Calculated properties

crystal & space group & system & theory & remark & result & lab value \\
\hline
Ti2AlN (0001)/Ti (0001) & - & - & r²SCAN+rVV10 & - & work of separation 4.97 J/m²; shortest distance across 2.89 Å; contact potential 0.188 eV & - \\
PtTl2 & #140 & - & r²SCAN & - & volume 22.6 Å³ per atom & volume 21.58 Å³/atom (diffraction) \\
Mo(110) on TaN(10−11) (ε-TaN structure) & - & - & r²SCAN+rVV10 & - & work of separation 4.10 J/m²; work of adhesion (at most twice the metal's surface energy) 4.10 J/m²; contact angle 77.6 degrees; spacing 1.49 Å & - \\
BeO (11−20)–Al3Sc (111) interface & - & - & r²SCAN+rVV10 with HSE06 band edges & - & electron barrier 4.63 eV & - \\
MgPd (100)/Cu2CdGeS4 (010) & - & - & r²SCAN+rVV10 & this method failed a lab check: work of separation & work of separation 1.30 J/m² & - \\
VNi3 (001)/AlF3 (01-12) & - & - & r²SCAN+rVV10 & this method failed a lab check: work of separation & work of separation 0.812 J/m² & - \\
NdTe (100)/TiSi2 (010) (Cmcm) & - & - & r²SCAN+rVV10 & - & shortest distance across 2.87 Å & - \\
Im-3m Li(100) on Fm-3m ErSb(100) & - & - & r²SCAN+rVV10 & - & work of separation 1.07 J/m²; shortest distance across 2.81 Å; contact potential -1.04 eV & - \\
La2Zr2O7 (110)/MgTe (11-20) heterointerface & - & - & r²SCAN+rVV10 with HSE06 band edges & - & valence offset (film less substrate) -1.86 eV; conduction offset (film less substrate) 0.578 eV & - \\
bilayer PdTeSe & - & - & r²SCAN+rVV10 & this method failed a lab check: work of separation & work of separation 0.598 J/m² & - \\
Ti5Si3 (10-10)/TiPtSn (110) & - & - & r²SCAN+rVV10 & this method failed a lab check: work of separation & work of separation 3.55 J/m² & - \\
Fm-3m TiN(100) on P4/nbm BaAl2Te4(100) & - & - & r²SCAN+rVV10 & this method failed a lab check: work of separation & work of separation 0.331 J/m² & - \\
SrCa2O3 & #164 & (10-12) surface plane & r²SCAN & - & semilocal ionisation energy 4.16 eV; semilocal electron affinity 0.21 eV & - \\
W2B (101)/TiN (100), lattice match 2 & - & - & r²SCAN+rVV10 & - & work of separation 2.55 J/m²; shortest distance across 2.15 Å; contact potential 1.65 eV & - \\
ZrPtGe (001)/Ag2ZnSiS4 (010) & - & - & r²SCAN+rVV10 & this method failed a lab check: work of separation & work of separation 1.45 J/m² & - \\
NdGaO3 (100)/CuGaSe2 (110), lattice match 2 & - & - & r²SCAN+rVV10 & - & work of separation 1.29 J/m²; shortest distance across 1.89 Å; interface dipole -1.23 eV & - \\
YZrN2 & #166 & - & r²SCAN & - & magnetic moment 0.00 μB per atom & - \\
Si0.25Ge0.65625Sn0.09375/Ge grown on Si0.25Ge0.65625Sn0.09375(110) & - & - & HSE06 + spin-orbit coupling & - & electron barrier from the first layer into the second -0.0937 eV; theoretical second layer's gap 0.628 eV & - \\
polar orthorhombic ZrO2 (100)/Cu2ZnGeS4 (001) & - & - & r²SCAN+rVV10 & - & work of separation 0.977 J/m²; shortest distance across 2.00 Å; interface dipole -0.235 eV & - \\
CsAuCl3 (100)/Ca3V2O8 (100) heterointerface & - & - & r²SCAN+rVV10 with HSE06 band edges & - & valence offset (film less substrate) 0.888 eV; conduction offset (film less substrate) -3.27 eV & - \\
P63/mmc K3As(10-10) on Pn-3m Cu2O(111), fit 2 & - & - & r²SCAN+rVV10 with HSE06 band edges & - & valence offset (film less substrate) -0.372 eV; conduction offset (film less substrate) -1.60 eV & - \\
P63/mmc Zr2N2S(0001) on Fd-3m Ge(111) & - & - & r²SCAN+rVV10 with HSE06 band edges & - & valence offset (film less substrate) -1.09 eV; conduction offset (film less substrate) -0.332 eV & - \\
HfTi/a-Al2O3 interface & - & - & r²SCAN & a learned potential made the glass; this method failed a lab check: effective work function on HfO₂ & effective work function 3.79 eV & - \\
CaGa4O7 (20-1) covered by body-centered cubic W (111) & - & - & r²SCAN+rVV10 with HSE06 band edges & this method failed a lab check: a barrier's change between two metals on one substrate & electron barrier 0.618 eV; hole barrier 3.87 eV & - \\
P21/c La2SiO5(10-1) on Pmn21 Ag3AsS4(010) & - & - & r²SCAN+rVV10 & - & work of separation 0.472 J/m²; shortest distance across 2.22 Å; interface dipole -0.593 eV & - \\
MnO (100) covered by Ni3Se2 (01-12) & - & - & r²SCAN+rVV10 with HSE06 band edges & this method failed a lab check: a barrier's change between two metals on one substrate & electron barrier 1.67 eV; hole barrier 1.34 eV & - \\
P-62m Pd2Si(10-10) on Im-3m Cr(111) & - & - & r²SCAN+rVV10 & - & work of separation 3.94 J/m²; shortest distance across 2.46 Å; contact potential 0.875 eV & - \\
P-3m1 Pr2O2S(01-11) on Fm-3m NaCl(100) & - & - & r²SCAN+rVV10 & - & work of separation 0.688 J/m²; shortest distance across 2.31 Å; interface dipole 0.275 eV & - \\
AlxGa1−xP (x = 0.125)/In0.375Al0.3125Ga0.3125P grown on Al0.25Ga0.75P(110) & - & - & HSE06 + spin-orbit coupling & - & electron barrier from the first layer into the second -0.494 eV; hole barrier from the first layer into the second -0.111 eV; theoretical first layer's gap 2.24 eV; theoretical second layer's gap 1.63 eV & - \\
rhombohedral InSe (0001) covered by IrSi (011) & - & - & r²SCAN+rVV10 with HSE06 band edges & this method failed a lab check: a barrier's change between two metals on one substrate & electron barrier -0.198 eV; hole barrier 1.32 eV & - \\
cubic ZnS (110) covered by Ir4Si5 (001) & - & - & r²SCAN+rVV10 with HSE06 band edges & this method failed a lab check: a barrier's change between two metals on one substrate & electron barrier 1.39 eV; hole barrier 2.02 eV & - \\
Ag2MoO4 (110)/Si (110) & - & - & r²SCAN+rVV10 & - & work of separation 2.07 J/m²; shortest distance across 1.68 Å; interface dipole 0.513 eV & - \\